DFT results

| Compound | Symmetry | System | Method | Result | experiment |
|---|---|---|---|---|---|
| Ir3SbS7 | R3 | - | r2SCAN+rVV10 | volume 18 Å³/atom | - |
| U2TcC2 | I4/mmm | - | r²SCAN | energy of formation -0.3 eV/atom | - |
| CsLi2Bi | Pmmn | - | HSEsol | volume 32 Å³/atom | - |
| NbB3 | R-3m | - | r²SCAN | density 5.24 g/cm³; cohesive energy 6.68 eV/atom; states at Fermi level 0.38 per eV per atom | - |
| Mg9Mn3N8 | R-3 | - | r²SCAN | volume 12 Å³/atom | - |
| 6H-SiC | P63mc | - | r²SCAN | shear modulus 203 GPa; Young's modulus 469 GPa | shear modulus = 195 GPa (α (mainly 6H), ceramic, hot-pressed, Al-based sintering aid, ultrasonic wave speeds), Young's modulus = 470 GPa (6H, single crystal, 298 K, indentation on basal plane; platelets with minor 4H, indentation elastic recovery) |
| CrRu2Be | Fm-3m | - | r²SCAN | energy of formation -0.1 eV/atom | - |
| Rb2FeF6 | I4/mmm | - | HSE06 | energy of formation -2.6 eV/atom | - |
| TlBa2RuO6 | C2/m | - | a test of r2SCAN's magnetic order (no splitting calculated) | mean altermagnetic splitting in HSE06 0.000 eV | - |
| CsTl4I5 | R-3m | - | PBE | net moment 0.0 μB/atom | - |
| KNaO | P-43m | - | HSE06 | computed band gap 3.3 eV | - |
| GdZn3 | Pm-3m | - | r²SCAN | bulk modulus 65 GPa | - |
| FeCoB | Ima2 | - | r²SCAN | energy of formation -0.2 eV/atom | - |
| LuYAu | Pnma | - | r²SCAN | energy of formation -0.7 eV/atom | - |
| Fe4CrO8 | C2/m | - | r2SCAN+U | volume 11 Å³/atom | - |
| stannite-type Cu2ZnSiTe4 | - | - | r²SCAN | net moment 0.0 μB/atom | - |
| Ba3I5Cl | P2/m | - | PBE | net moment 0.0 μB/atom | - |
| Sc3Co4Ge4 | Immm | - | r²SCAN | volume 15 Å³/atom | - |
| Mn2ZnAs2 | P42/nmc | - | HSE06 | computed band gap 1.3 eV | - |
| K2Co2Sb2Cl | I4/mmm | - | r²SCAN | volume 25 Å³/atom | - |
| rock-salt CaO | Fm-3m | - | G0W0 from r2SCAN | computed least direct gap by G0W0 with spin-orbit coupling 6.90 eV; computed excess of the least direct gap over the band gap by G0W0 with spin-orbit coupling 0.45 eV | - |
| LiMn2ZnN | P4/mmm | - | r²SCAN | net moment 0.0 μB/atom | - |
| Nb2Rh6B | P4/mmm | - | r²SCAN | volume 14 Å³/atom | - |
| Sr3SbBr3 | I4132 | - | HSEsol | net moment 0.0 μB/atom | - |
| Lu2Ag2Tl | P4/mbm | - | r²SCAN | volume 23 Å³/atom | - |
| MgI2 | P-3m1 | - | PBE | density 3.84 g/cm³; energy above competing phases -526 meV/atom; cohesive energy 2.44 eV/atom | density = 4.43 g/cm³ (observed density), cohesive energy = 174.3 kcal/mol (298 K) |
| white tin (Sn) | - | - | r²SCAN | volume 28 Å³/atom | volume = 27.05 Å³/atom (diffraction) |
| Zr2CuSb3 | P-4m2 | compare: mixture | RPBE against the same mixture | energy in RPBE above the mixture of its competing phases 48 meV per atom | - |
| NaNiIO6 | P312 | - | r²SCAN | net moment 0.0 μB/atom | - |
| K2PdF4 | C2/m | - | r²SCAN | volume 17 Å³/atom | - |
| Li2CuO2 | Immm | double counting: following, kelvin: 600 | PBEsol+DMFT at 600 K, paramagnetic | paramagnet's largest lasting local moment along one axis by DMFT 0.9 μB; largest instantaneous local moment along one axis by DMFT 0.95 μB | - |
| MnCoPt2Al2 | P4/mmm | - | r²SCAN | density 11.42 g/cm³; cohesive energy 5.19 eV/atom; states at Fermi level 0.385 per eV per atom | - |